DFT results

Calculations on Cd₇BeS₆Se₂ (#156) ((112̄0) plane strained biaxially by +2%) with HSE06 yield an atomic volume of 25.4 Å³ per atom.
With HSE06, we obtain for NiWO₄ (#13) ((010) plane strained biaxially by +1%) a net spin moment of 0.33 μ_B/atom.
With HSE06, we obtain for cubic LaH₂ an atomic volume of 15.0 Å³ per atom. When LaH2 (Fm-3m) is measured, the volume is 15.09 Å³/atom (diffraction).
Calculations on Y₃ScO₆ (#146) with HSE06+BSE yield a binding energy of the lowest Q = 0 exciton of 0.843 eV, an excitation energy of the lowest-lying bright excitonic state of 5.603 eV and a n(589 nm) with excitonic effects of 2.088.
Calculations on CeAuOS (#67) with OFR2 (remark: doubtful: the run may have ended in a false, metastable or unconverged electronic or spin state) yield a net spin moment of 0.24 μ_B/atom.
Calculations on TlVF6 (R-3) (on the lattice of TlCrF6) with PBEsol yield a shear modulus (VRH average) of 13.50 GPa, a VRH-averaged elastic modulus E of 36.62 GPa, an elastic tensor component C11 of 72.05 GPa, an elastic tensor component C12 of 34.01 GPa and an elastic tensor component C13 of 25.59 GPa.
Calculations on Fe₅CoPt₄ (#65) with PBEsol yield a net spin moment of 1.69 μ_B/atom.
With r²SCAN, we obtain for In₆TaVO₈ (#25) ((001) plane strained biaxially by -1.6%) an atomic volume of 19.1 Å³ per atom.
Calculations on IrPdGe (P4/nmm) (+2% biaxial strain in the (100) plane) with LDA yield a DOS near E_F (about ±0.2 eV) of 0.645 states/eV per atom.
With PET-MAD-S 1.6 (machine-learned potential), we obtain for Mg4Hf4Cu3AgIn4 (P-43m) (remark: without LO-TO splitting) an ω_max(Γ) of 270 cm⁻¹.
Calculations on Ga₅BP₄Sb₂ (#25) with HSE06 yield a theoretical electronic band gap of 0.45 eV.
Calculations on Hf3ZrO8 (I-42m) (-1% biaxial strain in the (001) plane) with r²SCAN (remark: doubtful) yield a directional harmonic mean hole mass ⟨1/m_h*⟩⁻¹ of 1.329 m_0.
Calculations on TaNbV₂Cr₂ (#44) with r²SCAN yield an enthalpy of formation of -0.05 eV/atom.
Calculations on EuCo₄P₃ (#123) (using the EuCu₄P₃ cell parameters) with PBEsol yield a transverse elastic wave velocity in the polycrystal of 2.778 km s⁻¹ and a θ_D from elastic constants of 374.7 K.
With SevenNet-0 (machine-learned potential), we obtain for HfTi₄W₅ (#123) a bulk modulus K of 205 GPa.
Calculations on Au₇Ge (#225) with OFR2 (remark: doubtful) yield a DOS near E_F (about ±0.2 eV) of 0.310 states/eV per atom.